Calculated properties

## potassium iodide (KI) (Fm-3m)
DFT (LDA) results
mean atomic volume: 39.1 A^3/atom
experiment: volume = 44.09 Å³/atom (diffraction)

## NaZn4As3 (P4/mmm)
DFT (PBEsol) results
mean atomic volume: 20.2 A^3/atom
experiment: NaZn4As3 (R-3m): volume = 20.61 Å³/atom (200 K, diffraction)